Computed values

With WC, we obtain for Li2Zn [P6/mmm, hexagonal] an electronic DOS in a window of about ±0.2 eV centered on the Fermi energy of 0.435 states/eV per atom.

With DFT (LDA), we obtain for h-yttrium orthoferrite [P6_3/mmc, hexagonal] (+1.5% biaxial strain parallel to (0001)) (remark: not the ground state; doubtful) a strain-induced change in total energy of 1.148 meV/atom and an average in-plane normal stress (+ tensile, − compressive) of 1.388 GPa.

Calculations on W6Mo [R-3, rhombohedral] (ε_biax = +4.5% in the (0001) plane, all other strains zero) with MACE-MPA-0 (machine-learned potential) yield a strain-induced change in total energy of 129.0 meV/atom and an average in-plane normal stress (+ tensile, − compressive) of 24.85 GPa.

With DFT-PBE, we obtain for tetragonal SrSnO3 [I4/mcm] a volume per atom of 13.8 Å^3/atom. As measured, SrSnO3 (Pnma) has a volume of 13.13 Å³/atom (diffraction).

With DFT-PBE, we obtain for a 2D sheet of gold(I) bromide (AuBr) an EA of 5.52 eV.

Calculations on BaCaHfZrO6 [Pmmm] (on the lattice of BaPbHfZrO6) with DFT-r2SCAN yield a CBM effective mass of 0.51 m0.

Calculations on CoCu [P6_3/mmc, hexagonal] with DFT-PBEsol yield a volume per atom of 10.9 Å^3/atom.

Calculations on Ni5AuZn6 [Pmmm, orthorhombic] with DFT-PBEsol yield a volume per atom of 12.1 Å^3/atom.

Calculations on InBNAs [R3m, rhombohedral] with PET-OMat-S (machine-learned potential) yield a lowest zone-centre optic mode frequency (negative when imaginary) of 96.79 cm^-1.

With DFT-r2SCAN, we obtain for MnNi2Si [Fm-3m] an electronic DOS in a window of about ±0.2 eV centered on the Fermi energy of 0.518 states/eV per atom, a Fermi velocity averaged over the Fermi surface of 5.085 10⁵ m/s, a spin polarization near EF of -25.84 % and a largest local spin magnetic moment μ_spin of 3.529 μB.

Calculations on NiReS4 [P2/m, monoclinic] with PET-OMat-S (machine-learned potential) (remark: doubtful: it relaxed to a cell whose proportions differ from the given one's by over 8%) yield a shear modulus (VRH average) of 56.24 GPa and a Young's modulus (Voigt–Reuss–Hill average) of 146.2 GPa.

With DFT-PBEsol, we obtain for Hf2ZrCN2 [C2] (+2.4% biaxial strain in the (001) plane) a computed Eg of 0.00 eV.

With DFT-PBEsol, we obtain for Cu2SSe [P3m1, trigonal] (+2% biaxial strain parallel to (0001)) a lattice parameter along the a axis of 3.911 Å, a c-axis length of 16.66 Å, a volumetric mass density of 5.375 g/cm3, a mean nearest-neighbor separation of 2.290 Å, a shortest Se–X distance (X in the first shell) of 2.262 Å and a maximum first-shell bond length around selenium of 2.395 Å.

Calculations on a sheet of ZrS2 (+4.8% uniaxial strain in its plane, at right angles to a shortest lattice vector) with revPBE yield a strain-induced change in total energy of 18.91 meV/atom and a uniaxial membrane stress (negative in compression) of 3.082 N/m.

With GFN1-xTB (tight binding), we obtain for WMoSe4 [P-6m2, hexagonal] (+1.6% biaxial strain parallel to (0001)) (remark: doubtful: it relaxed to a cell whose proportions differ from the given one's by over 8%) a computed Eg of 0.84 eV. Measurements on Mo0.5W0.5Se2 (monolayer, P63/mmc) find an optical gap of 1.63 eV (monolayer, 12 K, photoluminescence).

With DFT (LDA), we obtain for CrMnB8 [C2/m, monoclinic] an electronic DOS in a window of about ±0.2 eV centered on the Fermi energy of 0.223 states/eV per atom, a spin polarization near EF of 29.22 % and a largest local spin magnetic moment μ_spin of 0.401 μB.